Computed values

orthorhombic Mg$_{2}$ZnAs$_{2}$ (space group Ibam, no. 72) (-3% uniaxial strain along [001]) was studied in PBEsol, where its strain energy equals 3.024 meV atom⁻¹ and its applied uniaxial stress (σ > 0 for tension) equals -1.724 GPa.
orthorhombic Fe$_{2}$Co$_{2}$Ni$_{3}$ (space group Cmmm, no. 65) was studied in EAM (force field), where its lowest q = 0 optical phonon frequency ν$_{opt}$ (minus sign if imaginary) equals -96.67 cm-1.
Within r2SCAN+SOC, UTl3 (space group Pm-3m) is found to have a net magnetization of 0.00 Bohr magnetons per atom.
Within DSH, triclinic C$_{10}$H$_{6}$O$_{2}$ (space group P$\bar{1}$, no. 2) is found to have a theoretical band-gap energy of 5.27 eV.
trigonal La$_{2}$Co$_{2}$ZnCd (space group P$\bar{3}$m1, no. 164) was studied in r2SCAN (remark: doubtful: a missing or small moment may come from starting with too little spin, or none), where its atomic volume equals 21.8 Å^3/atom.
orthorhombic Ba$_{3}$Mn$_{2}$O$_{5}$ (space group Immm, no. 71) was studied in CHGNet 0.3.0 (machine-learned potential) (remark: doubtful: it relaxed to a cell whose proportions differ from the given one's by over 8%), where its lowest q = 0 optical phonon frequency ν$_{opt}$ (minus sign if imaginary) equals -68.63 cm-1.
monoclinic Zr$_{4}$HfAlN$_{6}$ (space group C2/m, no. 12) (+0.5% biaxial strain in the (001) plane) was studied in PBEsol, where its atomic volume equals 12.6 Å^3/atom.
rhombohedral MoSbF$_{6}$ (space group R$\bar{3}$, no. 148) was studied in WC, where its net magnetization equals 0.38 Bohr magnetons per atom.
Within PET-OMat-S (machine-learned potential), tetragonal Sr$_{3}$Fe$_{2}$O$_{4}$I$_{2}$ (space group I4/mmm, no. 139) is found to have an elastic stiffness constant C$_{11}$ of 118.5 GPa, an elastic stiffness constant C$_{12}$ of 56.08 GPa, an elastic stiffness constant C$_{13}$ of 0.22 GPa, an elastic stiffness constant C$_{33}$ of -0.75 GPa and an elastic stiffness constant C$_{44}$ of -0.10 GPa.
Within PBEsol, monoclinic ScAg$_{5}$ (space group C2/m, no. 12) is found to have an atomic volume of 17.3 Å^3/atom.
CO$_{2}$ phase III was studied in HSE06+D3, where its atomic volume equals 15.2 Å^3/atom. Experimentally, CO2 (Pa-3) has a volume of 14.82 Å³/atom (150 K, diffraction).
Ni3Ag6Sn2Bi (space group P3m1) was studied in SevenNet-l3i5 (machine-learned potential), where its lowest q = 0 optical phonon frequency ν$_{opt}$ (minus sign if imaginary) equals -49.38 cm-1.